Li₂CaZrCl₈ (space group P1̄, triclinic) was studied in r²SCAN+rVV10, where its ΔE(VB1–VB2) equals 0.06 eV. Within r2SCAN, AcRhTeO6 (space group P312) is found to have a per-atom electron population of the occupied Te(5s) states of 0.8, a band center ε_5s − E_VBM of occupied Te states of -10.23 eV, a per-atom electron population of the occupied Te(5p) states of 1.3, a band center ε_5p − E_VBM of occupied Te states of -6.55 eV, a per-atom electron population of the occupied O(2p) states of 4.8 and a band center ε_2p − E_VBM of occupied O states of -3.76 eV. Within HSE06, CaFe₅O₇ (space group Cmcm, orthorhombic) is found to have a largest unsigned sphere-projected magnetic moment among iron sites of 3.87 Bohr magnetons and a largest unsigned sphere-projected magnetic moment among oxygen sites of 0.16 Bohr magnetons. Ti₂Mn₅AlB₂ (space group P4/mbm, tetragonal) was studied in r2SCAN, where its average QTAIM atomic volume of Ti equals 10.0 Å^3, its average QTAIM atomic volume of Mn equals 13.2 Å^3, its average QTAIM atomic volume of Al equals 10.4 Å^3 and its average QTAIM atomic volume of B equals 10.0 Å^3. ZnCrP₂O₇ (space group P1̄, triclinic) was studied in r²SCAN+U, where its stiffness matrix element C24 equals -6.7 GPa, its stiffness matrix element C25 equals 22.8 GPa, its stiffness matrix element C26 equals 11.3 GPa, its stiffness matrix element C34 equals -11.3 GPa, its stiffness matrix element C35 equals 26.8 GPa and its stiffness matrix element C36 equals -11.6 GPa. Y₄GaCTe (space group Cmcm, orthorhombic) was studied in r2SCAN, where its ⟨ε2^inter⟩ (800–2500 nm) equals 23. Within r²SCAN+rVV10, 2H-TaTe₂ is found to have an average QTAIM atomic volume of Ta of 16.2 Å^3 and an average QTAIM atomic volume of Te of 33.3 Å^3. GaNb₄Se₈ (space group F4̄3m, cubic) was studied in HSE06, where its calculated VBM–CBM gap equals 0.36 eV. Measurements on it find a band gap of 0.12 eV (cubic lacunar spinel (high-temperature phase), single crystal, four-probe dc resistivity).